Computed values

Compound	Space group	Case	Theory	Remark	V/N [Å3/atom]	experiment
Sc3Ag2In	P4/mmm	-	GGA-PBEsol	-	20	-
YNi2B2C	I4/mmm	-	r2SCAN meta-GGA	-	11	-
NbSi	Cmmm	-	r2SCAN meta-GGA	-	16	-
Co3PtCu4	P2/m	-0.8% biaxial strain in the (001) plane	r2SCAN meta-GGA	-	12	-
CH7N7O4	Pc	-	rVV10	doubtful: the cell isn't fully relaxed	9	volume 9.59 Å³/atom (293 K, diffraction)
pyrite-type PtBi₂	-	-	SevenNet-0 (machine-learned potential)	-	27	volume 25.09 Å³/atom (diffraction)
Zr6In2N	P4/mmm	-	PET-OMat-S (machine-learned potential)	-	20	-
Ti₂Ru₅	R3̄m	-	r2SCAN meta-GGA	-	14	-
scheelite-type SrWO₄	-	-	GGA-PBEsol	-	14	-
Sc₂In₃AlN₆	P3m1	+3.6% (0001) biaxial strain	HSE06 hybrid DFT	-	12	-
Pd₁₂AuSn₃	P4/mmm	uniaxial [001] strain of -2%	PET-OMat-S (machine-learned potential)	-	16	-
IrCuO₄	I4₁md	-	PET-OMat-S (machine-learned potential)	-	11	-
La₂NiGaO₆	C2/m	in the ferromagnetic phase	GGA-PBEsol	-	11	-
NiSc	Pm3̄m	-	HSE06 hybrid DFT	-	16	volume 15.94 Å³/atom (diffraction)
xenotime-type LuAsO₄	-	-	MACE-MPA-0+D3(BJ) (machine-learned potential)	-	13	volume 12.53 Å³/atom (diffraction)
BeCd₅Te₆	P3m1	-	PET-OMat-S (machine-learned potential)	-	34	-